DFT results

Compound & Space group & Case & measured & Functional & Result \\
\hline
LaNpAu4Ge4 & Cmmm & - & - & MACE-MPA-0 (machine-learned potential) & highest Γ-point phonon frequency of the simulation cell 248.9 cm-1 \\
Ta5Pd & P4/mmm & - & - & LDA & DOS near E_F (about ±0.2 eV) 0.989 states/eV per atom \\
MgRh2 & Fd-3m & lead-on-magnesium substitution (Pb_Mg), dopant: Pb, 12.5% & - & PBEsol+DMFT & long-time d-shell moment in the paramagnet (maximum over sites) 0.126 μ_B; maximum short-time (τ = 0) d-shell moment 1.200 μ_B \\
Ba2MgMoO6 & Fm-3m & sulfur-on-oxygen substitution (S_O), 1-in-24 replacement & undoped Ba2MgMoO6 (Fm-3m): band gap 2.7 eV (powder, diffuse reflectance) & B3LYP & calculated largest gap near E_F 3.015 eV; calculated energy gap between occupied and unoccupied states 3.015 eV \\
SrLaNiO4 & I4mm & tin-on-nickel substitution (Sn_Ni), 1-in-5 replacement & - & r2SCAN & DOS near E_F (about ±0.4 eV) 0.097 states/eV per atom; spin polarization ratio near the Fermi energy 93.50 %; net spin magnetization integrated over the cell 5 μ_B; maximum site-projected spin moment 1.149 μ_B \\
TaSi2C3 & Cmc21 & (110) surface, 14.8 Å film & - & HSE06 & calculated band gap E_g 0.0 eV \\
TiSnS3Se & - & neutral selenium vacancy defect (Vac_Se) (next to 2 Sn and 1 Ti) in a sheet, 36-atom supercell & - & HSE12s & net spin magnetization integrated over the cell 2 μ_B; maximum site-projected spin moment 0.749 μ_B \\
BaH4O3 & Pmc21 & neutral O interstitial, 32-atom cell, from the pure elements & - & SevenNet-l3i5 (machine-learned potential) & defect formation enthalpy ΔH_f 0.9 eV \\
ilmenite-type ZnTiO3 & - & silicon-on-zinc substitution (Si_Zn), 1-in-8 replacement & undoped ZnTiO3 (R-3): band gap 3.1 eV & PBEsol & calculated largest gap near E_F 2.761 eV; calculated energy gap between occupied and unoccupied states 0.000 eV \\
Pd4P & I41/a & (001) surface, 11.1 Å film & - & PBEsol & DOS near E_F (about ±0.2 eV) 0.472 states/eV per atom \\
ScSCl & Pmmn & isolated sheet, 2-layer & - & TASK & orientationally averaged effective hole mass (harmonic average) 0.516 mₑ \\
Mn2Cr3GaS8 & R-3m & - & - & TM & maximum site-projected spin moment 4.058 μ_B \\
InAl2P2As & I-4m2 & - & - & SevenNet-l3i5 (machine-learned potential) & elastic stiffness coefficient c44 43.97 GPa; Hill-averaged Poisson ratio 0.283; estimated Vickers hardness (empirical correlation) 5.331 GPa; polycrystalline longitudinal sound velocity 5.706 km s⁻¹; polycrystalline transverse sound velocity 3.141 km s⁻¹; θ_D^el 363.2 K \\
BaAu2GaAl & I-4m2 & (100) surface, 8.9 Å film & - & PBEsol & surface energy σ 0.9 J/m^2 \\
C15 TaCo2 & Fd-3m & - & - & LDA & DOS near E_F (about ±0.4 eV) 1.507 states/eV per atom; spin polarization ratio near the Fermi energy -9.14 %; maximum site-projected spin moment 0.300 μ_B \\
TiWCu & P4/nmm & (100) surface, 4.7 Å film & - & PBEsol & DOS near E_F (about ±0.2 eV) 1.005 states/eV per atom \\